First-principles data

- BaPbZr$_2$O$_6$ (space group Cmcm): MACE-MPA-0 (machine-learned potential) bulk modulus B 107 GPa
- WZ aluminium arsenide: GGA-PBE bulk modulus B 67 GPa [experiment: AlAs (zincblende, F-43m): bulk modulus 77 GPa]
- SC16 gallium(III) arsenide (space group Pa$\bar{3}$): PET-OMAD-S (machine-learned potential) bulk modulus B 60 GPa [experiment: GaAs (zincblende, F-43m): bulk modulus 75.5 GPa (300 K)]
- SrLa (space group P$\bar{6}$m2): PET-MAD-S 1.6 (machine-learned potential) bulk modulus B 16 GPa
- CsLiTa2O6 (space group Fm-3m): MACE-MPA-0 (machine-learned potential) bulk modulus B 178 GPa
- Li$_3$SbTe$_4$ (space group P$\bar{4}$3m): GGA-PBE bulk modulus B 6 GPa
- MnFeCoSn (space group F-43m): PET-OMat-S (machine-learned potential) bulk modulus B 162 GPa
- BaAl$_2$HfO$_6$ (space group P4/mmm): GGA-PBE bulk modulus B 186 GPa
- α-chromium metal: PET-MAD-S 1.6 (machine-learned potential) bulk modulus B 156 GPa [experiment: bulk modulus 200 GPa (bcc, powder, 300 K, XRD compression curve in DAC)]
- SrCeO3 (space group P3m1): PBEsol+U bulk modulus B 113 GPa [experiment: SrCeO3 (orthorhombic perovskite): bulk modulus 110.1 GPa (second-order Birch-Murnaghan fit, high-pressure powder diffraction)]
- vacancy-ordered double perovskite cesium hexaiodotellurate: MACE-MPA-0 (machine-learned potential) bulk modulus B 8 GPa
- In$_3$Al$_4$P$_3$As$_4$ (space group R3m): PET-OMat-S (machine-learned potential) bulk modulus B 63 GPa
- Ge$_2$SnC$_3$ (space group P3m1): MACE-MPA-0 (machine-learned potential) bulk modulus B 137 GPa
- ScCu (space group Pm$\bar{3}$m), on the lattice of ScAg: GGA-PBE bulk modulus B 41 GPa
- CoNiCu$_2$ (space group Pmm2): EAM (force field) bulk modulus B 132 GPa
- ordered Ge$_{0.5}$Sn$_{0.5}$PbC (space group Imm2): PET-MAD-S 1.6 (machine-learned potential) bulk modulus B 71 GPa